TiMn2Cd (P4/mmm, tetragonal)
functional: GGA-PBEsol
remark: doubtful
D_calc: 7.765 g/cm³
mean nearest-neighbour distance: 2.675 angstrom
a-axis length: 4.098 angstrom
unit-cell parameter c: 3.440 angstrom
mean bond length between the Cd site and its 8 nearest neighbours: 2.675 angstrom

Cr2OSBr2 (Pmmn, orthorhombic), at 1.5 GPa
functional: HSE06
largest local magnetic moment (spin contribution): 3.053 Bohr magnetons

ScInAl2N4 (Cmmm), at 6 GPa
functional: HSE06
distance from Al to its farthest first-shell neighbor: 2.161 angstrom
relative change in volume ΔV/V0: -2.437 %

HfFe6Ge6 (P6/mmm, hexagonal), -1.6% (10-10) biaxial strain
functional: PET-OMat-S (machine-learned potential)
ΔE vs. the undeformed cell: 5.227 meV/atom
direction-averaged in-plane stress σip (positive for tension): -3.843 GPa

NbCrPt14 (P-1, triclinic)
functional: vdW-DF-C09
density of states N(E) averaged over approximately EF ± 0.4 eV: 1.062 states/eV per atom
spin polarization near EF: 16.39 %
largest local magnetic moment (spin contribution): 2.530 Bohr magnetons

SrMgSCl2 (P2/m, monoclinic)
functional: r²SCAN
calculated Eg (direct): 3.710 eV

In2ZrCl6 (P-31m, trigonal), at 6 GPa
functional: SCAN0
calculated Eg (direct): 2.655 eV

C15 uranium dialuminide, under uniaxial strain of +3% in the [001] direction
functional: r²SCAN
density of states N(E) averaged over approximately EF ± 0.2 eV: 1.432 states/eV per atom
spin polarization near EF: 63.09 %
largest local magnetic moment (spin contribution): 2.565 Bohr magnetons
ΔE vs. the undeformed cell: 8.583 meV/atom
uniaxial stress (tension positive): 4.839 GPa

Cd5Pb3S7Te (Cm, monoclinic)
functional: M11
calculated bandgap: 6.80 eV

FeAsP (P2/m, monoclinic), at the lattice parameters of RuAsP
functional: B1WC
calculated bandgap: 1.28 eV

Ru2Ni4CoCu (C222), on the lattice of Ru2Ir4CoCu
functional: GGA-PBEsol
remark: doubtful
net magnetization: 0.79 μB/atom

Ca3FeNb2O9 (P-3m1, trigonal), at 12 GPa
functional: MS-B86bl
largest local magnetic moment (spin contribution): 0.000 Bohr magnetons

TaFeNi2 (P4/mmm, tetragonal)
functional: LDA
remark: doubtful: it includes the strain energy of another functional's geometry
formation energy: -0.31 eV/atom

Ti6CrAl5 (P2/m, monoclinic)
functional: MACE-MPA-0 (machine-learned potential)
V/N: 15.9 Å3/atom

Ni2Pd2Au3In2 (P1, triclinic), Cm configuration
functional: HSE06
density of states N(E) averaged over approximately EF ± 0.4 eV: 0.333 states/eV per atom

ordered Ge0.8Sn0.2O (I4, tetragonal)
functional: r²SCAN
me*: 0.77 m_0

Bi2Si2O7 (Fd-3m, cubic)
functional: TM
me*: 0.37 m_0

Ba2Bi2Se7 (Imma)
functional: HSE06
calculated bandgap: 0.00 eV

RuAg2O2F4 (C2/m, monoclinic), -2% (010) biaxial strain
functional: r²SCAN
a-axis length: 9.641 angstrom
lattice parameter b: 5.833 angstrom
unit-cell parameter c: 5.329 angstrom
D_calc: 5.492 g/cm³
mean nearest-neighbour distance: 1.925 angstrom
shortest bond length from F to its first coordination sphere: 1.978 angstrom

tetragonal strontium hafnate, at 3 GPa
functional: DD-r2SCANH
calculated Eg (direct): 6.686 eV
lab value: SrHfO3 (Pnma): band gap 6.1 eV (film, spectroscopic ellipsometry)

TiMoCo8Al2 (P3m1, trigonal)
functional: GGA-PBEsol
formation energy: -0.21 eV/atom

ordered Mg0.25Hg0.25Zn0.5Te0.25Se0.75 (Cm, monoclinic), -3% (001) biaxial strain
functional: HSE06
calculated Eg (direct): 1.702 eV
directional harmonic mean hole mass ⟨1/mh*⟩⁻¹: 0.298 m_0
ΔE vs. the undeformed cell: 9.670 meV/atom
direction-averaged in-plane stress σip (positive for tension): -1.905 GPa

Ca2Hf2S3O3 (Fmm2, orthorhombic)
functional: GGA-PBEsol
me*: 0.43 m_0

C3H12BN (R3m), at 3 GPa
functional: PET-MAD-S 1.6+D3(BJ) (machine-learned potential)
V/N: 6.5 Å3/atom